Simulation summary

Calculations on K3Zn2SnF9 in P-3m1 with HSE06 yield a calculated band gap of 4.50 eV.
With HSE06, we obtain for Na5O6Te in C2/m a calculated band gap of 0.49 eV.
With HSE06, we obtain for GeRbS3Tl in C2/m a calculated band gap of 2.55 eV.
With r2SCAN, we obtain for Cs2Ag2PbF6 in C2/m a calculated band gap of 3.19 eV.
With HSE06, we obtain for Al3Cs2CuF12 in R-3m a calculated band gap of 3.80 eV.
Calculations on Ba2IrO6Ru in R-3m with HSE06 yield a calculated band gap of 1.28 eV.
Calculations on Ac4LiO12Ti3 in P-1 with r2SCAN+U yield a calculated band gap of 0.93 eV.
Calculations on LaInOSe2 in Aem2 with HSE06 yield a calculated band gap of 1.85 eV.
Calculations on Au2OSr4 in I4/mmm with HSE06 yield a calculated band gap of 0.00 eV.
Experiment gives BaCeO3 (Pnma) a band gap of 3.2 eV (perovskite). Calculations on orthorhombic BaCeO3 in Pnma with HSE06 yield a calculated band gap of 4.13 eV.
Calculations on AlCr8V3 in P3m1 with HSE06 yield a calculated band gap of 0.00 eV.
With HSE06, we obtain for Cu3O8P2 in P21/c a calculated band gap of 3.86 eV.
With HSE06, we obtain for GaLiO4Pd in Imma a calculated band gap of 2.82 eV.
Calculations on C3H9Cl3GaOP in Cc with HSE06 yield a calculated band gap of 6.57 eV.
As measured, TbScO3 (Pnma) has an optical gap of 5.61 eV (extrapolated as a direct edge, at an unstated temperature, by spectroscopic ellipsometry, on a film). With HSE06, we obtain for TbScO3 in Pnma (remark: 4f levels left out) a calculated band gap of 6.34 eV.
Calculations on CoK2O6Pt2 in C2/m with HSE06 yield a calculated band gap of 3.11 eV.
With HSE06, we obtain for SnTe5Zr4 in C2/m a calculated band gap of 0.00 eV.
Calculations on C6H10N18O4 in P21/c with HSE06 yield a calculated band gap of 3.13 eV.
With HSE06, we obtain for HfNiS3Sr in P21/m a calculated band gap of 0.00 eV.
With HSE06, we obtain for Ag2AsS4Tl in I222 a calculated band gap of 1.67 eV.
Calculations on BH12LiN4 in Pca21 with HSE06 yield a calculated band gap of 7.14 eV.
Calculations on HfSSe in C2/m with HSE06 yield a calculated band gap of 1.21 eV.
Calculations on Co2Na4O5Rb2 in P42/mnm with HSE06 yield a calculated band gap of 3.22 eV.
With r2SCAN, we obtain for Ba2Fe2N3Na in C2/c a calculated band gap of 0.79 eV.
With HSE06, we obtain for C2GdTa in R-3m a calculated band gap of 0.00 eV.
With HSE06, we obtain for CoMn2TiO6 in R3 a calculated band gap of 1.73 eV.
Calculations on S4Sb2Yb in Pnma with r2SCAN yield a calculated band gap of 0.00 eV.
Calculations on Ba2CaSb2 in P21/c with HSE06 yield a calculated band gap of 1.91 eV.
Calculations on C32H16I2N8Sn in P-1 with HSE06 yield a calculated band gap of 1.40 eV.
With HSE06, we obtain for Cs2NaSmF6 in Fm-3m (remark: 4f levels left out) a calculated band gap of 9.09 eV.
With r2SCAN+U, we obtain for Br8Na2PbU in P2/m a calculated band gap of 1.20 eV.
With r2SCAN+U, we obtain for NaLi2CrCl6 in C2/c a calculated band gap of 2.60 eV.